First-principles data

ZrSnAs2I2 in P2/m, #10, +2% biaxial strain in the (100) plane | PBE+D3(BJ) | electronic DOS in a window of about ±0.2 eV centered on the Fermi energy: 0.624 states/eV per atom | average in-plane stress (tensile positive): 0.605 GPa
PdPtSbBi in P3m1, #156 | revTPSS | electronic DOS in a window of about ±0.2 eV centered on the Fermi energy: 0.531 states/eV per atom | average Fermi velocity: 7.267 10⁵ m/s
2H-WSe2 in P63/mmc, #194, +2% biaxial strain in the (0001) plane | GFN1-xTB (tight binding) | calculated E_g (direct): 1.691 eV; vs observed: unstrained WSe2 (2H, P63/mmc): smallest direct gap = 1.73 eV
MoPtS4 in P-6m2, +1.6% uniaxial strain along [11-20] | PBEsol | electronic DOS in a window of about ±0.2 eV centered on the Fermi energy: 0.538 states/eV per atom
MoAg in Cmmm, #65 | PBE | volume per atom: 16.4 Å³ per atom
WMoSe2Te2 in Pm | PBE+D3(BJ) | electronic DOS in a window of about ±0.4 eV centered on the Fermi energy: 0.308 states/eV per atom
RuPdGe in P4/nmm, #129, -1.5% biaxial strain in the (001) plane | PBE | lattice parameter a: 3.795 angstrom | lattice parameter c: 6.471 angstrom | calculated density: 9.985 g/cm³ | ⟨d_NN⟩: 2.478 angstrom | d_min(Ge–first shell): 2.457 angstrom | maximum first-shell bond length around germanium: 2.773 angstrom
4H-SiC in P63mc, #186, +4.5% biaxial strain in the (0001) plane | Tersoff (force field) | volume per atom: 11.2 Å³ per atom; vs observed: unstrained SiC (51-layer polytype, R3m): volume = 10.34 Å³/atom (diffraction)
CdZnAl4O8 in F-43m | MACE-MPA-0 (machine-learned potential) | formation energy from the elements: -2.67 eV per atom
HfNbCN in P3m1 | WC | electronic DOS in a window of about ±0.2 eV centered on the Fermi energy: 0.179 states/eV per atom | average Fermi velocity: 4.671 10⁵ m/s
CdCr4O7 in C2/c, #15 | r2SCAN | maximum local spin moment: 2.940 Bohr magnetons
Rb4PtPdF12 in R-3m, -2.4% biaxial strain in the (0001) plane | HSE06 | calculated energy gap: 3.56 eV